First-principles data

Ga2ZnGeO6 (R3, rhombohedral) by DFT (LDA) => electron band mass 0.24 m₀
SnAlIrCa (Cmc21, orthorhombic), at 2 GPa by DFT-HSE06 => density of states within about 0.2 eV of the Fermi energy 0.383 states/eV per atom
SrPdSn3 (I4mm) by DFT-HSE06 => mean atomic volume 26.2 Å^3/atom [measured: volume = 25.77 Å³/atom (diffraction)]
PbCu2BeSe4 (Aem2, orthorhombic) by DFT-HSE06 => computed Eg 0.00 eV
Al2NbTi3N2 (P3m1, trigonal) by PET-MAD-S 1.6 (machine-learned potential) => mean atomic volume 13.4 Å^3/atom
MnNa2F6 (C2/m, monoclinic), on the lattice of Ag2MnF6 by DFT-HSE06 => maximum local spin moment 2.691 μ_B
BiMg2KRbSb (Amm2, orthorhombic) by rMS-RPBEl (remark: doubtful: it includes the strain energy of another functional's geometry) => E_f -0.50 eV per atom
germanium disulphide (GeS2) (P42/nmc, tetragonal), at 4 GPa by HSE06+D3 => computed lowest direct bandgap 2.636 eV, direction-averaged hole mass mh (harmonic mean) 1.093 m₀
Pt3Nb (P21/m, monoclinic), -1.2% biaxial strain in the (010) plane by DFT-r2SCAN => distance from Pt to its farthest first-shell neighbor 2.848 Å, strain component in the direction normal to (010) 1.038 %
InLaS2 (R-3m, rhombohedral), at 0.5 GPa by DFT-HSE06 => computed lowest direct bandgap 2.679 eV, direction-averaged hole mass mh (harmonic mean) 0.341 m₀
Zn3Hg3SeTe5 (P3m1, trigonal) by Stillinger-Weber (force field) => mean atomic volume 29.8 Å^3/atom
Al5Pt2Ti (P2/m, monoclinic) by PBEsol+DMFT => largest long-lived d-shell local moment in the paramagnetic state 0.224 μ_B, instantaneous d-shell moment (maximum over sites) 1.619 μ_B, effective mass enhancement 1.096
GaAlNa2Te4 (Pc, monoclinic) by PET-OMat-S (machine-learned potential) => E_f -0.65 eV per atom
FeB2 (P6/mmm), on the lattice of TaB2 by DFT-PBEsol => B0 97 GPa
CuAg2Co (P4/mmm, tetragonal), on the lattice of CoPt2Cu by rSCAN => density of states within about 0.2 eV of the Fermi energy 0.388 states/eV per atom, spin polarization ratio near the Fermi energy -38.14 %, maximum local spin moment 1.966 μ_B
CuBa2O3 (Immm, orthorhombic), +1.2% biaxial strain in the (001) plane by SCAN => mean atomic volume 17.2 Å^3/atom
Ag4C4N4Te3S (Pm), +1.5% biaxial strain in the (001) plane by GW (G0W0 from HSE06) => computed Eg 3.27 eV
Cu3IrSc4 (I4/mmm, tetragonal), I4/mmm order with 42% unlike pairs by DFT-r2SCAN => density of states within about 0.4 eV of the Fermi energy 0.637 states/eV per atom, ΔE vs. P4/mmm order -14.98 meV/atom
K2BaCd2Se4 (C2/m) by DFT-PBEsol => E_f -1.12 eV per atom
Ca2K3F7 (I4/mmm, tetragonal) by LAK (remark: doubtful: it includes the strain energy of another functional's geometry) => E_f -3.63 eV per atom
Pd3CaSi2 (P6/mmm, hexagonal) by DFT-PBEsol => single-crystal elastic constant C33 274.9 GPa, single-crystal elastic constant C44 62.90 GPa, ν_VRH 0.317, polycrystalline P-wave velocity 5.511 km/s, vt (polycrystal) 2.856 km/s, elastic Debye temperature θD 372.1 K
In6IrO12 (R-3, rhombohedral), -0.5% uniaxial strain along [0001] by MACE-MPA-0+D3(BJ) (machine-learned potential) => mean atomic volume 12.5 Å^3/atom
Cu3Au (P4/nmm, tetragonal) by DFT-r2SCAN => spectral reflectance at 589 nm 71.07 %, optical constant k at λ = 589 nm 3.414, optical constant k at λ = 193 nm 1.531
Cd5MgSe2Te4 (P3m1, trigonal) by HSEsol => computed Eg 1.24 eV
beta-plumbous oxide (Pbcm, orthorhombic) by SCAN+rVV10 => computed Eg 2.32 eV [measured: band gap = 2.7 eV (at an unstated temperature)]
Hg3Mg2BaO6 (C2/m, monoclinic) by MACE-MPA-0 (machine-learned potential) (remark: without LO-TO splitting) => highest phonon wavenumber at q = 0 (without LO–TO splitting) 653 cm⁻¹
Ti2SSeTe2 (R3m) by HSE06+D3(BJ) => computed lowest direct bandgap 1.213 eV
CuNbO3 (P21/c), -0.8% biaxial strain in the (100) plane by DFT-PBEsol => mean atomic volume 10.8 Å^3/atom [measured: unstrained CuNbO3 (C2/m): volume = 13.54 Å³/atom (diffraction)]
CO2 (P42/mnm) by PBEsol+D3(BJ) (remark: without LO-TO splitting) => highest phonon wavenumber at q = 0 (without LO–TO splitting) 2366 cm⁻¹ [measured: CO2 (alpha-CO2 (cubic), Pa-3): highest zone-centre phonon = 2344 cm⁻¹ (film, 65 K, infrared transmission spectroscopy)]
MoMn3Nb2 (R-3m, rhombohedral) by DFT-PBEsol (remark: without LO-TO splitting) => highest phonon wavenumber at q = 0 (without LO–TO splitting) 361 cm⁻¹
C18H10Br2N2O4 (P21/c, monoclinic), at 1 GPa by r²SCAN+D3(BJ) => mean atomic volume 10.4 Å^3/atom [measured: C18H10Br2N2O4 (P21/c) at ambient pressure: volume = 11.16 Å³/atom (300 K, diffraction)]
In2Rh (Fm-3m, cubic) by DFT-r2SCAN => unit cell dimension a 6.321 Å, ρ 8.747 g cm⁻³, mean nearest-neighbor separation 2.737 Å, closest interatomic contact involving rhodium 2.737 Å